{"compound": "B3NPAs", "space_group": "Cm", "system": "at 5 GPa", "method": "MACE-MPA-0 (machine-learned potential)", "volume [Å³/atom]": 10.4}
{"compound": "rhombohedral Sn3Ge3N8", "space_group": "R-3m, no. 166", "method": "SevenNet-0 (machine-learned potential)", "volume [Å³/atom]": 12.0}
{"compound": "rhombohedral Au2BiCl", "space_group": "R3m, no. 160", "method": "PBEsol+D4", "remark": "doubtful: it relaxed to a cell whose proportions differ from the given one's by over 8%", "density of states within about 0.2 eV of the Fermi level [states/eV per atom]": 0.311, "mean Fermi velocity [10⁵ m/s]": 5.703}
{"compound": "rhombohedral LaScO3", "space_group": "R3c, no. 161", "method": "DFT (PBEsol)", "formation energy [eV/atom]": -3.62}
{"compound": "Mo", "space_group": "Im-3m", "system": "started as bcc", "method": "revPBE", "density of states within about 0.2 eV of the Fermi level [states/eV per atom]": 0.633, "mean Fermi velocity [10⁵ m/s]": 7.667}
{"compound": "wurtzite InN", "method": "PBE+D3", "remark": "without LO-TO splitting", "highest zone-center phonon [cm-1]": 542, "lab value": "InN (F-43m): highest zone-centre phonon 457 cm⁻¹ (film, Raman scattering)"}
{"compound": "monoclinic In2Sb2AlP5", "space_group": "Cm, no. 8", "system": "in the In2Ga2AlP5 lattice", "method": "DFT (PBE)", "density of states within about 0.2 eV of the Fermi level [states/eV per atom]": 0.099}
{"compound": "Ta3MoVC5", "space_group": "R3m", "method": "LDA (VWN)", "density of states within about 0.2 eV of the Fermi level [states/eV per atom]": 0.451}
{"compound": "Sb2Te3", "system": "free-standing 2D crystal, under an in-plane biaxial strain of +1%", "method": "DFT (PBE)", "electron affinity [eV]": 4.48}
{"compound": "RbLiNb2S6", "space_group": "R32", "method": "DFT (PBEsol)", "density [g/cm³]": 3.757, "mean distance to the nearest neighbour [Å]": 2.486, "lattice constant a [Å]": 6.618, "lattice constant c [Å]": 16.45, "mean distance from the Rb site to its 3 nearest neighbours [Å]": 3.052}
{"compound": "hcp Ru", "system": "under biaxial strain of +1.5% in the (10-10) plane", "method": "GFN1-xTB (tight binding)", "energy relative to the unstrained cell [meV/atom]": 9.706, "mean in-plane stress, positive in tension [GPa]": 6.561}
{"compound": "trigonal CoCu7In4", "space_group": "P-3m1, no. 164", "method": "r2SCAN meta-GGA", "formation energy [eV/atom]": 0.09}
{"compound": "α-Ta2C", "space_group": "P-3m1", "method": "DFT (PBEsol)", "lattice constant a [Å]": 3.097, "lattice constant c [Å]": 4.924, "density [g/cm³]": 15.18, "mean distance to the nearest neighbour [Å]": 2.179, "shortest distance from C to its first shell of neighbours [Å]": 2.179, "longest distance from C to its first shell of neighbours [Å]": 2.179, "lab value": "a = 3.105, c = 4.944 Å (hcp), density 15.1 g/cm³ (298 K)"}
{"compound": "rhombohedral GeSi2N4", "space_group": "R3m, no. 160", "system": "uniaxial strain ε = +1.2% along [1-100]", "method": "GFN1-xTB (tight binding)", "electron effective mass [m_e]": 0.52}
{"compound": "monoclinic Ti2MoCo", "space_group": "P2/m, no. 10", "method": "EAM (force field)", "remark": "without LO-TO splitting", "highest zone-center phonon [cm-1]": 333}
{"compound": "MoTe2", "system": "free-standing 2D crystal, uniaxial strain ε_yy = +1.5%, y in-plane and ⊥ shortest lattice vector", "method": "HSE06@PBE", "ionization potential [eV]": 4.96}
{"compound": "zinc-blende CdTe", "space_group": "F-43m, no. 216", "method": "MACE-MPA-0 (machine-learned potential)", "shear modulus (Hill average) [GPa]": 11.81, "Young's modulus (Hill average) [GPa]": 31.65, "energy relative to the wurtzite structure [meV/atom]": 2.01, "Poisson's ratio (Hill average)": 0.340, "longitudinal speed of sound in a polycrystal [km/s]": 3.000, "transverse speed of sound in a polycrystal [km/s]": 1.477, "lab value": "shear modulus 14.2 GPa, Young's modulus 36.5 GPa (polycrystal, 298 K, hot-pressed), Poisson's ratio 0.41 (zincblende), longitudinal speed of sound 3.4 km/s (zincblende, 300 K), transverse speed of sound 1.7 km/s (zincblende, 300 K)"}
{"compound": "CsCl-type CaTl", "space_group": "Pm-3m, no. 221", "system": "+2.25% shear, axes [001] and [110]", "method": "DFT-LDA", "calculated band gap [eV]": 0.00}
{"compound": "Ge4SSe2Te", "space_group": "Cm", "method": "DFT-LDA", "electron effective mass [m_e]": 0.24}
{"compound": "monoclinic HfO2", "system": "under biaxial strain of +1.5% in the (001) plane", "method": "DFT (PBEsol)", "energy relative to the unstrained cell [meV/atom]": 6.545, "mean in-plane stress, positive in tension [GPa]": 6.344}
{"compound": "HfMo3N4", "space_group": "P-3m1", "system": "-4.5% biaxial strain in the (0001) plane", "method": "DFT-LDA", "density of states within about 0.2 eV of the Fermi level [states/eV per atom]": 0.342}
{"compound": "tetragonal CaMoS2Cl", "space_group": "I-4m2, no. 119", "system": "uniaxial strain ε = +1.5% along [100]", "method": "DFT-LDA", "volume [Å³/atom]": 22.9}
{"compound": "trigonal PbSi5C3Ge3", "space_group": "P3m1, no. 156", "method": "DFT (PBE)", "remark": "doubtful: it includes the strain energy of another functional's geometry", "formation energy [eV/atom]": 0.18}
{"compound": "rhombohedral Ga4TeSe2S", "space_group": "R3m, no. 160", "method": "PET-MAD-S 1.6+D3(BJ) (machine-learned potential)", "volume [Å³/atom]": 24.9}